Simulation summary

Task: estimate the r2SCAN result for Ba1 Mg2 Pt1 [R3m].
Answer: energy of formation -0.53 eV/atom

Q: What does PET-OMat-S (machine-learned potential) give for Ga2 Pt1 V1 [P4/mmm]?
A: The bulk modulus is 148 GPa.

Q: What does r2SCAN give for Li1 Se3 V1 [Cm] (remark: without LO-TO splitting)?
A: The top optical phonon is 420 cm-1.

Task: estimate the r2SCAN result for Cr2Ir [Cmcm] (+3.38% shear strain between [100] and [010]) (remark: without LO-TO splitting).
Answer: top optical phonon 283 cm-1

Q: What does PBEsol give for Ge1 O4 Zr1 [Cmmm] ((001) biaxial strain, ε∥ = +1.5%, ε⊥ = 0)?
A: The energy relative to the unstrained cell is 6.385 meV/atom and the mean in-plane stress, positive in tension is 6.392 GPa.

Q: What does HSE06 give for Ag5 Hf1 [P4/mmm]?
A: The lowest optical phonon at the zone centre (negative if imaginary) is 50.20 cm⁻¹.

Q: What does r2SCAN+SOC give for B2 NiMn [Pm-3m] (+3% uniaxial strain along [111])?
A: The density of states within about 0.2 eV of the Fermi level is 0.530 states/eV per atom, the largest spin moment on one atom is 3.872 μB and the largest orbital moment on one atom, in size is 0.048 μB.

Task: estimate the TPSS result for Br4 K2 Pb1 [C2/m] (remark: doubtful).
Answer: hole mass (harmonic mean over directions) 1.009 m_e

Q: What does PBEsol give for Al1 B1 N2 [R3m] (pressure: 3 GPa)?
A: The static permittivity is 9.7.

Q: What does PBEsol give for Ba1 Cu1 Sr1 Zn1 [R3m]?
A: The phonon-limited resistivity at 300 K is 29.9 μΩ cm.

Q: What does HSE06 give for Cd1 P2 Si1 [Pna2_1] (fixed ZnSiP2 cell)?
A: The lowest optical phonon at the zone centre (negative if imaginary) is 48.63 cm⁻¹.

Q: What does evGW@r2SCAN give for Cu2ZnI4 [I-42m] (+2% uniaxial strain along [100], other dimensions held)?
A: The calculated smallest direct gap is 3.465 eV.
Experimentally, Cu2ZnI4 (I-42m) has a band gap of 3.1 eV (film, optical absorption).

Task: estimate the r2SCAN result for Ge2 Hf2 Ni1 Pt1 [R3m].
Answer: mean electron mass 0.76 m_e

Q: What does PBEsol give for Al4 Ga1 In1 P2 Sb4 [Cm]?
A: The calculated smallest direct gap is 0.702 eV.

Q: What does LDA give for Ba1 Si3 Zn1 [I4mm]?
A: The density of states within about 0.2 eV of the Fermi level is 0.312 states/eV per atom.

Task: estimate the r2SCAN result for Cu2 Ga2 Se1 Te3 [C2].
Answer: density 5.838 g/cm³, mean distance to the nearest neighbour 2.490 Å, lattice constant a 13.15 Å, lattice constant b 5.935 Å, lattice constant c 5.926 Å and β of the conventional cell 116.4 °